GLLB-SC gives Al4P3As (Amm2) (-1% biaxial strain in the (001) plane) a mean electron mass of 0.32 electron masses. SevenNet-0+D3(BJ) (machine-learned potential) predicts that Na3As (Fm-3m) (-1.5% uniaxial strain along [110], other dimensions held) has an energy relative to the unstrained cell of 0.728 meV/atom and a uniaxial stress, positive in tension of -0.745 GPa. DFT-PBEsol gives Al<sub>2</sub>O<sub>2</sub>Te (I4/mmm) a calculated band gap of 0.00 eV. DFT-PBEsol gives Ga4PAs3 (Amm2) (+3% biaxial strain in the (001) plane) (remark: doubtful: the gap is so narrow that the bands may be inverted) a mean electron mass of 0.03 electron masses. Measurements on GaP0.25As0.75 (alloy, F-43m) find an electron mass of 0.15 m_e (5.7e+18 carriers per cm³, 300 K, n-type, reflectivity and Faraday rotation). DFT-PBEsol predicts that Bi<sub>2</sub>O<sub>2</sub>Se (I4/mmm) (+4.5% uniaxial deformation along [001]) has an energy relative to the unstrained cell of 11.25 meV/atom and a uniaxial stress, positive in tension of 4.514 GPa. DFT-PBEsol gives InGaPSb (R3m) (+1.5% biaxial strain in the (0001) plane, other dimensions held) a mean distance to the nearest neighbour of 2.497 Å, a shortest distance from Ga to its first shell of neighbours of 2.366 Å and a longest distance from Ga to its first shell of neighbours of 2.646 Å. PET-OMat-S (machine-learned potential) predicts that Zn5S3Se2 (R3m) (-2.4% uniaxial strain along [1-100]) has an energy relative to the unstrained cell of 3.224 meV/atom and a uniaxial stress, positive in tension of -1.978 GPa. r2SCAN+rVV10 gives Sr2SnTiO6 (P4/mmm) (started as P4mm) (remark: doubtful: it includes the strain energy of another functional's geometry) an energy relative to the P4/mmm structure of -0.03 meV/atom. DFT-PBEsol predicts that delta-WN has a density of states within about 0.2 eV of the Fermi level of 0.485 states/eV per atom and a mean Fermi velocity of 7.394 10⁵ m/s. LDA (VWN) predicts that hcp Cu (P63/mmc) (+0.75% biaxial strain in the (10-10) plane) has a calculated band gap of 0.00 eV. As measured, unstrained Cu (phase not stated) has a band gap of 0 eV (a metal, no gap). PET-OMat-S (machine-learned potential) gives Fe<sub>2</sub>CoNi (R-3m) a bulk modulus of 166 GPa. HSE06@PBE predicts that BN (Fmm2) ((010)-plane biaxial strain: -1.5%) has a calculated smallest direct gap of 6.022 eV. In experiments on BN (hexagonal (h-BN), P63/mmc), the smallest direct gap is 6.4 eV (film, 300 K, photocurrent spectroscopy). DFT-PBE gives Mg<sub>3</sub>B<sub>5</sub>C (Amm2) ((010)-plane biaxial strain: +2.4%) a density of states within about 0.2 eV of the Fermi level of 0.162 states/eV per atom, an energy relative to the unstrained cell of 11.89 meV/atom and a mean in-plane stress, positive in tension of 8.627 GPa. DFT-PBE gives YAl<sub>2</sub>N<sub>3</sub> (P-3m1) a bulk modulus of 200 GPa. DFT-PBEsol gives BaEu<sub>3</sub>O<sub>4</sub> (Pm-3m) a calculated band gap of 0.00 eV. DFT-PBE gives GeFe<sub>2</sub>O<sub>4</sub> (Fd-3m) (-0.8% uniaxial deformation along [111]) a volume of 10.8 Å³ per atom. As measured, unstrained GeFe2O4 (Fd-3m) has a volume of 10.63 Å³/atom (diffraction). DFT-PBEsol gives Li<sub>2</sub>GaBC<sub>2</sub> (P-6m2) a density of states within about 0.2 eV of the Fermi level of 0.109 states/eV per atom. DFT-r2SCAN gives β-LiPb (Pm-3m) a volume of 22.1 Å³ per atom. Experiment gives LiPb (Pm-3m) a volume of 21.84 Å³/atom (diffraction). DFT-PBE predicts that AgLiO (P63/mmc) (on the lattice of NaLiO) (remark: doubtful) has a density of states within about 0.2 eV of the Fermi level of 0.125 states/eV per atom. DFT-r2SCAN gives a 2D sheet of Bi<sub>2</sub>InSbTe<sub>6</sub> (remark: doubtful) an ionization potential of 5.32 eV. MACE-MPA-0 (machine-learned potential) gives Co<sub>3</sub>Pt<sub>2</sub>Cu<sub>3</sub> (P-4m2) (+0.75% uniaxial deformation along [001]) an energy relative to the unstrained cell of 0.266 meV/atom and a uniaxial stress, positive in tension of 0.903 GPa. GW (G₀W₀@PBE) predicts that Ga3PAs2 (I-4m2) has a calculated band gap of 1.82 eV. DFT-PBEsol predicts that ferroelectric orthorhombic HfO<sub>2</sub> has a calculated smallest direct gap of 4.500 eV. In the lab, HfO2 (phase not stated) shows a smallest direct gap of 5.9 eV. MACE-MPA-0 (machine-learned potential) predicts that InAu<sub>7</sub>O<sub>4</sub> (C2/m) (remark: doubtful: it relaxed to a cell whose proportions differ from the given one's by over 8%) has a lowest optical phonon at the zone centre (negative if imaginary) of -33.87 cm⁻¹. TPSS predicts that anatase-type ZrO<sub>2</sub> (I4<sub>1</sub>/amd) has a calculated band gap of 4.02 eV. Experiment gives ZrO2 (phase not stated) a band gap of 5.8 eV. DFT-PBE gives EuCo<sub>2</sub>Al<sub>9</sub> (P6/mmm) (10 GPa) (remark: doubtful) a density of states within about 0.4 eV of the Fermi level of 0.466 states/eV per atom and a spin polarisation near the Fermi level of 56.76 %. DFT-r2SCAN predicts that K<sub>2</sub>TaBiO<sub>6</sub> (P4/mmm) has an energy of formation of -2.05 eV per atom. DFT-PBE gives MgZn<sub>6</sub>O<sub>7</sub> (Imm2) ((001)-plane biaxial strain: +1%) a hole mass (harmonic mean over directions) of 0.528 m_e, an energy relative to the unstrained cell of 0.715 meV/atom and a mean in-plane stress, positive in tension of 0.954 GPa. PBE+SOC predicts that a 2D sheet of BiSbSTe<sub>2</sub> (ε<sub>biax</sub> = +0.5% in plane) has an electron affinity of 4.79 eV. DFT-PBEsol gives AlCu (R-3m) ((0001)-plane biaxial strain: -2%) a density of states within about 0.2 eV of the Fermi level of 0.320 states/eV per atom, a mean Fermi velocity of 8.846 10⁵ m/s, an energy relative to the unstrained cell of 8.903 meV/atom and a mean in-plane stress, positive in tension of -5.449 GPa. DFT-PBE predicts that Hf<sub>4</sub>ZnSi (I422) (ε = +2% along [110], all other strain components zero) has a calculated band gap of 0.00 eV. PBEsol+U gives NiBi<sub>2</sub>PbO<sub>6</sub> (R3) a largest spin moment on one atom of 1.716 μB.